We ran r2SCAN-D4//ωB97X-D3(BJ) on the gas-phase dissociation SnMe2(NH2) → SnMe2 + NH2 (remark: not checked against measurements) and found that its bond dissociation energy at 0 K is 2.14 eV. When a free-standing (001) film of 7 cation layers cut from monoclinic (P21/c) HfO2 (bare) is calculated with one-shot HSE06 on r2SCAN+rVV10 orbitals and geometries (remark: not checked against measurements), the surface energy (mean of both faces) is 1.62 J/m² and the energy relative to the bulk monoclinic (P21/c) phase is 380.9 meV per cation. When Ir incorporated on the C sublattice (IrC) in 4H-SiC (4H, C(k) site, q = +1) is calculated with HSE06 hybrid DFT (remark: from a small supercell, whose images affect the defect strongly), the distance from Ir to Si (the 3 nearest Si) is 2.18 Å, the stretching force constant between Ir and Si (the 3 nearest Si) is 20.8 eV/Å², the distance from Ir to Si (the 4th nearest Si) is 2.20 Å and the stretching force constant between Ir and Si (the 4th nearest Si) is 18.8 eV/Å². We ran r2SCAN meta-GGA on C_Ga at the ISF on the (111) plane in GaSb (#216) (in the q = +1 charge state) (remark: not checked against measurements) and found that its segregation energy (on the site nearest the fault plane, negative if bound, from the side of the polar fault on which the guest's energy is lower) is 0.009 eV and its segregation energy (on the lowest site near the fault, negative if bound, from the side of the polar fault on which the guest's energy is lower) is -0.006 eV. We ran GGA-PBEsol on wurtzite AlN with 16.7% Gd on the cation sublattice ((0001) film, in-plane biaxial strain +3%, a single quasi-random Al40Gd8N48 configuration) (remark: the same calculation in r2SCAN+rVV10 missed its lab check) and found that its electromechanical coupling kt² is 17.3 %. We ran rev-vdW-DF2 on O adatom on Mo(321) precovered with 16.2 Si atoms per nm² (slab cell with a surface area of 1.11 nm²) and found that its net Bader charge on the adsorbate is -1.63 e, its work function change on adsorption is 0.08 eV and its highest harmonic wavenumber of the adsorbate is 597 cm-1. We ran rev-vdW-DF2 on r2SCAN+rVV10 geometries on the reaction Si-H + H2O → Si-OH + H2 of one molecule with one Si-H bond in hydrogenated amorphous silicon carbonitride (SiCN:H) with 39% H (modelled as Si36N22C28H54) (at one 1.49 Å bond picked as typical, with the attacked Si bonded to 1 H and 3 C, and the leaving H to 1 Si) (remark: the same calculation in r2SCAN+rVV10 missed its lab check on reaction energies; the glass is a bond-switching model) and found that its reaction energy (from the free gas and the empty glass, with the by-product removed to the gas, negative if favourable) is -0.96 eV. When the gas-phase reaction Sb(NEtMe)3 + NH3 → Sb(NH2)(NEtMe)2 + HNEtMe is calculated with PBE0-D3(BJ), the magnitude of the transition state's imaginary frequency is 972 cm-1, the N-H distance in the transition state (breaking bond) is 1.387 Å, the Sb-N distance in the transition state (breaking bond) is 2.219 Å, the N-H distance in the transition state (forming bond) is 1.199 Å and the Sb-N distance in the transition state (forming bond) is 2.452 Å. When the reaction Rh(EtCp)(chd)(g) + 57/2 N2O(g) → Rh(s) + 13 CO2(g) + 6 H2(g) + 57/2 N2(g) + 5/2 H2O(g) (chd: 1,3-cyclohexadiene) is calculated with r2SCAN+rVV10//rev-vdW-DF2 (remark: this method missed its lab check, putting depositions too far uphill), the electronic reaction energy is -67.75 eV, the reaction free energy with each gas at 1 bar (200 °C) is -84.14 eV, the reaction free energy with each gas at 1 bar (300 °C) is -87.07 eV and the reaction free energy with each gas at 1 bar (400 °C) is -90.06 eV. When a Fe–H defect pair (Fe(i)–H(i)) in Si-I (charge +1, Cs symmetry, local vibrational mode: the 2nd highest of 2, mainly a stretch of Si-H) is calculated with PBEsol at r2SCAN's lattice, the harmonic wavenumber (64-site cell, one k-point) is 1291 cm-1. We ran r2SCAN meta-GGA on an O atom (neighbours Ga at 1.87 Å (which has 3 O), Ga at 1.87 Å (4 O), Zn at 1.93 Å (4 O); 3.17 Å from the defect) at an O vacancy (charge +1; the missing O was bonded to 1 In, 1 Ga and 1 Zn; nearest metals Ga at 1.9 Å, Zn at 2.5 Å, In at 2.6 Å, In at 3.1 Å and Ga at 3.4 Å) in amorphous In-Ga-Zn oxide (In:Ga:Zn = 3:2:1) (remark: a learned potential made the glass; it may ionize in a larger cell; this form is never the stable one in HSE06) and found that its net s spin on the atom (in its PAW sphere) is 0.006 electrons and its net p spin on the atom (in its PAW sphere) is 0.042 electrons. When one Ar atom in OSG network (SiCOH) of composition Si32C16O48H32 whose bridging units are 25% CH2 (min.-energy site, 1 cell, d(center–nearest atom) = 2.85 Å in pristine glass, min. contact d(Ar···H) = 2.88 Å) is calculated with r2SCAN+rVV10 (remark: not checked against measurements; the glass is a bond-switching model), the solution energy (from the free gas, negative if bound) is -0.21 eV and the zero-point correction to the solution energy is 0.01 eV. When AlHF* → AlH* + F* on the Al-terminated Al3Ti(110) surface is calculated with harmonic transition-state theory on optB88-vdW//rev-vdW-DF2 (remark: the same calculation in rev-vdW-DF2 missed its lab check on barriers), the log10 of the forward rate constant in s⁻¹ (200 °C) is 7.5, the log10 of the forward rate constant in s⁻¹ (300 °C) is 8.5, the log10 of the forward rate constant in s⁻¹ (400 °C) is 9.2 and the log10 of the backward rate constant in s⁻¹ (300 °C, per site at unit coverages) is 11.8. We ran r2SCAN+rVV10 on the reaction GeH2* → GeH* + H* (decomposition of an adsorbed fragment; the group's H moves to a surface Ge atom that is two bonds from its site) bridging the two atoms of one dimer (Ge and Ge) on otherwise bare Ge(001)-(2×1) (in-plane supercell area 2.56 nm²) and found that its H-Ge distance at the transition state (a bond that the reaction forms) is 1.76 Å, its Ge-H distance at the transition state (a bond that the reaction breaks) is 2.01 Å and its lower bound on the transition state's imaginary frequency is 755 cm-1. We ran r2SCAN meta-GGA on Y2CuGe6 (Amm2) (axes b < a < c) and found that its lattice constant a is 4.094 Å, its lattice constant b is 4.008 Å and its lattice constant c is 21.331 Å. In the lab, it shows a = 4.107, b = 3.995, c = 20.937 Å (polycrystal, powder X-ray diffraction, on the paper's own axes). We ran harmonic transition-state theory on RPBE//rev-vdW-DF2 on SiH2I* → SiHI* + H* on the Si-terminated Mo5Si3(110) surface and found that its log10 of the forward rate constant in s⁻¹ (200 °C) is 5.8, its log10 of the forward rate constant in s⁻¹ (300 °C) is 7.1, its log10 of the forward rate constant in s⁻¹ (400 °C) is 8.1 and its log10 of the backward rate constant in s⁻¹ (300 °C, per site at unit coverages) is 6.0.